Experimentally, unstrained AlB2 (P6/mmm) has a bulk modulus of 170 GPa. At the PET-OMAD-S (machine-learned potential) level, AlB2 [P6/mmm, No. 191] (in the MgB2 lattice) shows an incompressibility of 122 GPa.
According to PET-OMAD-S (machine-learned potential), Hf2CB [R-3m] has an incompressibility of 199 GPa.
According to PET-OMat-S (machine-learned potential), Ti2Pt2AlP [R3m, No. 160] has an incompressibility of 138 GPa.
In the lab, SiC (β (cubic), F-43m) shows a bulk modulus of 224 GPa. According to GGA-PBE, SiC [P3m1] has an incompressibility of 213 GPa.
At the PET-OMat-S (machine-learned potential) level, Al6InN7 [R-3m, No. 166] shows an incompressibility of 246 GPa.
At the GFN1-xTB (tight binding) level, In2Ga3AlN6 [Pm, No. 6] shows an incompressibility of 90 GPa.
At the PET-OMat-S (machine-learned potential) level, HfCr2N3 [I4/mmm, No. 139] shows an incompressibility of 200 GPa.
According to PET-OMAD-S (machine-learned potential), Ga2AlPAs2 [I-4m2] has an incompressibility of 69 GPa.
In the lab, Sb (R-3m) at ambient pressure shows a bulk modulus of 38.3 GPa (measurement temperature between 1 and 300 K). According to PBE+D3(BJ), simple cubic Sb (at a pressure of 1 GPa) has an incompressibility of 69 GPa.
According to DFT-LDA, ordered AlP0.5As0.5 [R3m, No. 160] has an incompressibility of 81 GPa.
According to MACE-MPA-0 (machine-learned potential), Ir2CoNiSi4 [Pm] has an incompressibility of 190 GPa.
According to GGA-PBEsol, cubic BaZrO3 has an incompressibility of 163 GPa.
According to vdW-DF-cx, RbAu3Se2 [P-3m1] (remark: doubtful: it relaxed to a cell whose proportions differ from the given one's by over 8%) has an incompressibility of 26 GPa.
Measurements on ZrN (Fm-3m) find a bulk modulus of 216 GPa (single crystal, from measured single-crystal elastic constants). At the GGA-PBE level, rock-salt ZrN [Fm-3m, No. 225] shows an incompressibility of 250 GPa.
According to PET-MAD-S 1.6 (machine-learned potential), RuWCN [Pmn21] has an incompressibility of 273 GPa.
According to PET-OMAD-S (machine-learned potential), Nb6AlAs [Pm-3, No. 200] has an incompressibility of 150 GPa.